When Mg2Ge (Fm-3m) is measured, the smallest direct gap is 1.64 eV. We ran B3LYP on antifluorite Mg2Ge (#225) (on the r2SCAN structure) and found that its calculated smallest valence-to-conduction band separation at the same k-point is 2.16 eV.
We ran BEEF-vdW on Cr5Ge3 (I4/mcm) and found that its spin contribution to the Cr magnetic moment is 2.09 μ_B.
When beryllonite (NaBePO4) is calculated with HSE06 hybrid DFT, the calculated VBM–CBM gap is 7.59 eV.
In the lab, BP (F-43m) shows a refractive index of 3.34 (at 458 nm, 298 K, Brewster angle). We ran HSEsol on zinc-blende BP (#216) (remark: of the electrons alone, at long wavelengths) and found that its optical refractive index is 2.90 and its Δn is 0.000.
When Fe2P-type Pd2Ge is calculated with revPBE+D3, the E_f is -0.60 eV per atom.
When BaMnF4 (#36) is calculated with MS2, the E_f is -3.18 eV per atom.
When Sm2Ti2O5S2 (I4/mmm) is measured, the band gap is 2.0 eV (approximate value). When Sm2Ti2O5S2 (#139) (on the r2SCAN structure) is calculated with LC-ωPBE (remark: 4f levels left out), the calculated VBM–CBM gap is 6.88 eV.
Experiment gives SrTe (Fm-3m) a smallest direct gap of 3.6 eV (optical spectroscopy). When rock-salt SrTe (Fm-3m) is calculated with HSEsol, the calculated smallest valence-to-conduction band separation at the same k-point is 3.16 eV.
We ran DFT (PBE) on Heusler Ni2HfAl and found that its atomic volume is 14.2 A^3/atom.
When Co3O4 (Fd-3m) is measured, the cohesive energy is 3162 kJ/mol (standard enthalpy of atomisation at 298 K). We ran r2SCAN+rVV10 on cubic Co3O4 and found that its cohesive energy is 5.18 eV per atom.
When ZrB12 (Fm-3m) is measured, the volume is 7.81 Å³/atom (140 K, diffraction). We ran optB86b-vdW on ZrB12 (Fm-3m) and found that its atomic volume is 7.8 A^3/atom.
Experiment gives SrB6 (Pm-3m) a band gap of 1.0 eV (cubic hexaboride (CaB6 type), 20 K, ARPES). We ran optB88-vdW on SrB6 (#221) and found that its calculated VBM–CBM gap is 0.00 eV.
When theta-Fe4Al13 (#12) is calculated with optB88-vdW, the atomic volume is 14.3 A^3/atom.
We ran optB88-vdW on K3NaSn3Se8 (#125) and found that its calculated smallest valence-to-conduction band separation at the same k-point is 1.26 eV.
When perovskite YTiO3 is calculated with DFT-LDA (remark: the same as without the splitting, since it is a metal in LDA), the top Γ-point phonon frequency ν_max with the long-range dipole-dipole (LO-TO) correction is 589 1/cm.
We ran r2SCAN0 on ilmenite NaBiO3 and found that its calculated smallest valence-to-conduction band separation at the same k-point is 3.97 eV.
Experiment gives Sc2O3 (Ia-3) a shear modulus of 90.5 GPa (on a polycrystal), a Young's modulus of 220 GPa (cubic, 293 K) and a Poisson's ratio of 0.288 (polycrystal, 99.8% dense, ultrasonic pulse-echo). We ran r2SCAN meta-GGA on bixbyite Sc2O3 and found that its aggregate shear modulus is 86.8 GPa, its aggregate Young's modulus is 225 GPa, its ν_iso is 0.294, its C11 is 288 GPa, its C12 is 130 GPa and its C13 is 130 GPa.
In experiments on LaPd3 (Pm-3m), a = 4.226 Å (295 K). We ran revPBE+D3 on L12 LaPd3 (#221) and found that its a is 4.139 Å.
Experiment gives NbBr5 (phase not stated) a formation enthalpy of -565 kJ/mol. We ran rVV10 on NbBr5 (#2) and found that its E_f is -0.86 eV per atom.
Experiment gives LiB3O5 (Pna21) a volume of 8.98 Å³/atom (123 K, diffraction). We ran PBE0 on LBO (LiB3O5) and found that its atomic volume is 8.9 A^3/atom.
Measurements on Mg2Si (Fm-3m) find a formation enthalpy of -67 kJ/mol, or -0.23 eV/atom. We ran DFT (PBEsol) on Mg2Si (Fm-3m) and found that its E_f is -0.16 eV per atom.
Experiment gives ZrCl4 (P2/c) a = 6.361, b = 7.407, c = 6.256 Å (X-ray diffraction, on the paper's own axes). We ran revPBE+D3 on ZrCl4 (P2/c) and found that its a is 6.281 Å, its unit cell dimension b is 7.368 Å, its lattice constant c is 6.189 Å and its lattice angle β is 108.68 deg.
Experimentally, LiBaF3 (Pm-3m) has a static permittivity of 11.71 (cubic). When inverse perovskite LiBaF3 is calculated with B3LYP, the low-frequency dielectric constant is 17.1.
Measurements on LuVO4 (I41/amd) find a volume of 12.80 Å³/atom (298 K, diffraction). We ran PBE0 on zircon-type LuVO4 (I41/amd) and found that its atomic volume is 12.8 A^3/atom.